Calculated properties

With HSE06 on r2SCAN+rVV10 geometries, we obtain for zb-GaN:Zn,Nb with Zn on 4.17% and Nb on 2.08% of cation sites (stress-free, one quasi-random Ga45Zn2NbN48 cell) (remark: this method missed its lab check) a computed band-gap energy (counting any defect levels) of 2.5 eV.
Calculations on wz-GaN:Li,Nb with 4.17% Li and 4.17% Nb as percentages of all cation sites (stress-free, one quasi-random Ga44Li2Nb2N48 cell) with DFT (r2SCAN) (remark: the same calculation in HSE06 missed its lab check) yield a computed band-gap energy (counting any defect levels) of 2.2 eV.
Calculations on layered hexagonal (held flat) GaN with Ge on 12.5% of the cation sites and compensating vacancies on 4.17% of the cation sites (stress-free, one quasi-random Ga40Ge6N48 cell) with HSE06 on r2SCAN+rVV10 geometries (remark: this method missed its lab check) yield a computed band-gap energy (counting any defect levels) of 2.5 eV.
Calculations on tetragonal (P42/nmc) ZrO2 with Lu on 6.25% of the cation sites and Ta on 6.25% of the cation sites (stress-free, one quasi-random Zr28Lu2Ta2O64 cell) with HSE06 on r2SCAN+rVV10 geometries (remark: not checked against measurements) yield a computed band-gap energy (counting any defect levels) of 5.5 eV.
Calculations on a bilayer of α-In2Se3-type Ga2Se3 (fourfold side down) on α-In2Se3-type Ga2Se3 (fourfold side up) in AcBbA CbBaC stacking (sites lettered from the bottom, anions in capitals) with rev-vdW-DF2 with spin-orbit coupling (remark: not checked against measurements) yield a computed band-gap energy of 0.7 eV.
Calculations on In/Ta co-doped orthorhombic Pbcn ZrO₂ with 12.5% In and 12.5% Ta on the cation sites (stress-free, one quasi-random Zr24In4Ta4O64 cell) with HSE06 on r2SCAN+rVV10 geometries (remark: not checked against measurements) yield a computed band-gap energy (counting any defect levels) of 5.5 eV.
Calculations on barium-doped HfO₂ in the polar Pca2_1 phase, Ba on 6.25% of cation sites with compensating V_O on 3.12% of O sites ((001) film at 0% biaxial strain, one quasi-random Hf30Ba2O62 cell) with HSE06 on r2SCAN+rVV10 geometries (remark: not checked against measurements) yield a computed band-gap energy (counting any defect levels) of 5.4 eV.
Calculations on barium-doped HfO₂ in the polar Pca2_1 phase, Ba on 3.12% of cation sites with compensating V_O on 1.56% of O sites (clamped to the polar phase's (111) plane at -3% biaxial strain, in its own lowest orientation, one quasi-random Hf31BaO63 cell) with HSE06 on r2SCAN+rVV10 geometries (remark: not checked against measurements) yield a computed band-gap energy (counting any defect levels) of 5.5 eV.
Calculations on layered hexagonal (held flat) GaN with compensating vacancies on 2.08% of the cation sites and compensating vacancies on 2.08% of the N sites (stress-free, Ga47N47 cell) with DFT-LDA (remark: the same calculation in HSE06 missed its lab check) yield a computed band-gap energy (counting any defect levels) of 0.8 eV.
Calculations on layered hexagonal (held flat) ZnO with Mg on 25% of the cation sites, with the dopants confined to every second basal plane (stress-free, Zn36Mg12O48 cell) with HSE06 on r2SCAN+rVV10 geometries (remark: this method missed its lab check) yield a computed band-gap energy (counting any defect levels) of 2.9 eV.
Calculations on w-Al₀.₇₅Sc₀.₂₅N with 18.8% Si and 6.25% compensating vacancies on the cation sublattice (stress-free, one quasi-random Al24Sc12Si9N48 cell) with DFT-LDA (remark: the same calculation in HSE06 missed its lab check) yield a computed band-gap energy (counting any defect levels) of 2.5 eV.
Calculations on tetragonal (P42/nmc) ZrO2 with Si on 6.25% of the cation sites and uncompensated vacancies on 3.12% of the O sites (stress-free, one quasi-random Zr30Si2O62 cell) with HSE06 on r2SCAN+rVV10 geometries (remark: not checked against measurements) yield a computed band-gap energy (counting any defect levels) of 2.0 eV.
Calculations on a rutile TiO₂ supercell (8 formula units) with 1 Pb substituting for Ti and 2 F for O (lowest arrangement found, stress-free, space group Imm2) with DD-PBE0 on r2SCAN+rVV10 geometries (remark: not checked against measurements) yield a computed band-gap energy of 3.2 eV.
Calculations on perovskite SrHfO3 with 1 Al for Hf and 1 Nb for Hf in 8 formula units (lowest arrangement found, stress-free, space group P-1) with DD-PBE0 on r2SCAN+rVV10 geometries (remark: not checked against measurements) yield a computed band-gap energy of 4.9 eV.
Calculations on gallium-doped ZrO₂ in the polar Pca2_1 phase, Ga on 6.25% of cation sites with compensating V_O on 1.56% of O sites ((111) film at +2% biaxial strain, one quasi-random Zr30Ga2O63 cell) with r2SCAN+rVV10 (remark: not checked against measurements) yield a computed band-gap energy (counting any defect levels) of 4.0 eV.
Calculations on a 5-layer stack of WS2 in AbA BcB CbC BcB AbA stacking (sites lettered from the bottom, anions in capitals) with rev-vdW-DF2 (remark: not checked against measurements) yield a computed band-gap energy of 1.1 eV.
Calculations on rock salt GaN with Mg on 16.7% of the cation sites and Nb on 8.33% of the cation sites (stress-free, one quasi-random Ga36Mg8Nb4N48 cell) with r2SCAN+rVV10 (remark: the same calculation in HSE06 missed its lab check) yield a computed band-gap energy (counting any defect levels) of 1.9 eV.
Calculations on HfO₂, polar orthorhombic phase (Pca21) ((111) film at +3% biaxial strain) with DFT (r2SCAN) (remark: not checked against measurements) yield a computed band-gap energy of 5.0 eV.
With DD-PBE0 on r2SCAN+rVV10 geometries, we obtain for (Sc, Ta) co-doped rutile TiO₂ with 2 Sc and 2 Ta on Ti sites in 8 formula units (lowest arrangement found, stress-free, space group Imma) (remark: not checked against measurements) a computed band-gap energy of 3.6 eV.
With r2SCAN+rVV10, we obtain for aluminum-doped ZrO₂ in the polar Pca2_1 phase, Al on 6.25% of cation sites with compensating V_O on 1.56% of O sites (clamped to the polar phase's (111) plane at +2% biaxial strain, in its own lowest orientation, one quasi-random Zr30Al2O63 cell) (remark: not checked against measurements; the best-oriented polar phase is strongly distorted) a computed band-gap energy (counting any defect levels) of 4.0 eV.
Calculations on a 3-layer stack of GaSe in AbbA BccB AbbA stacking (sites lettered from the bottom, anions in capitals) with rev-vdW-DF2 with spin-orbit coupling (remark: not checked against measurements) yield a computed band-gap energy of 1.1 eV.
With HSE06 on r2SCAN+rVV10 geometries, we obtain for Pca2₁ HfO₂ with 6.25% Ce on the cation sites (stress-free, one quasi-random Hf30Ce2O64 cell) (remark: not checked against measurements) a computed band-gap energy (counting any defect levels) of 4.0 eV.
With HSE06 on r2SCAN+rVV10 geometries, we obtain for zb-GaN:Sr,Zr with Sr on 8.33% and Zr on 8.33% of cation sites (stress-free, one quasi-random Ga40Sr4Zr4N48 cell) (remark: this method missed its lab check) a computed band-gap energy (counting any defect levels) of 2.5 eV.
Calculations on lanthanum-doped HfO₂ in the polar Pca2_1 phase, La on 6.25% of cation sites with compensating V_O on 1.56% of O sites ((001) film at +2% biaxial strain, one quasi-random Hf30La2O63 cell) with HSE06 on r2SCAN+rVV10 geometries (remark: not checked against measurements) yield a computed band-gap energy (counting any defect levels) of 5.0 eV.
With HSE06 on r2SCAN+rVV10 geometries, we obtain for Sc/Nb co-doped orthorhombic Pbcn HfO₂ with 6.25% Sc and 6.25% Nb on the cation sites (stress-free, one quasi-random Hf28Sc2Nb2O64 cell) (remark: not checked against measurements) a computed band-gap energy (counting any defect levels) of 5.2 eV.
Calculations on 5-layer MoS₂ with AbA CaC AcA CaC AbA stacking (sites lettered from the bottom, anions in capitals) with optB86b-vdW (remark: not checked against measurements) yield a computed band-gap energy of 1.0 eV.
With HSE06 on r2SCAN+rVV10 geometries, we obtain for O-substituted wurtzite Al₀.₆₇Sc₀.₃₃N (anion-site fraction 6.25%) with compensating cation vacancies (cation-site fraction 2.08%) (stress-free, one quasi-random Al31Sc16N45O3 cell, uniform polarization reversal through the layered hexagonal structure) a computed band-gap energy (at the transition state) of 3.1 eV.
With HSE06 on r2SCAN+rVV10 geometries, we obtain for Y-doped polar orthorhombic ZrO₂ (Pca2₁) with Y on 6.25% of cation sites, compensating vacancies on 1.56% of O sites, and the dopants filling adjacent cation planes normal to b in turn (stress-free, Zr30Y2O63 cell, uniform polarization reversal with oxygen crossing the cation planes, through Pbcm) a computed band-gap energy (at the transition state) of 4.6 eV.
With HSE06 on r2SCAN+rVV10 geometries, we obtain for zinc blende AlN with B on 16.7% of the cation sites and Y on 16.7% of the cation sites (stress-free, one quasi-random Al32B8Y8N48 cell) (remark: this method missed its lab check) a computed band-gap energy (counting any defect levels) of 2.9 eV.
With DFT-LDA, we obtain for rutile stannic oxide (space group #136) (remark: this method missed its lab check) a computed band-gap energy of 1.2 eV. In the lab, it shows a band gap of 3.6 eV (300 K, optical).
Calculations on monoclinic (P21/c) Hf0.5Zr0.5O2 with Sc on 6.25% of the cation sites and compensating vacancies on 1.56% of the O sites (clamped to the polar phase's (111) plane at +2% biaxial strain, in its own lowest orientation, one quasi-random Hf15Zr15Sc2O63 cell) with HSE06 on r2SCAN+rVV10 geometries (remark: not checked against measurements) yield a computed band-gap energy (counting any defect levels) of 5.2 eV.
Calculations on C-doped m-Hf₀.₅Zr₀.₅O₂ (P21/c), 12.5 cat% C (stress-free, one quasi-random Hf14Zr14C4O64 cell) with DFT (PBEsol) (remark: not checked against measurements) yield a computed band-gap energy (counting any defect levels) of 2.8 eV.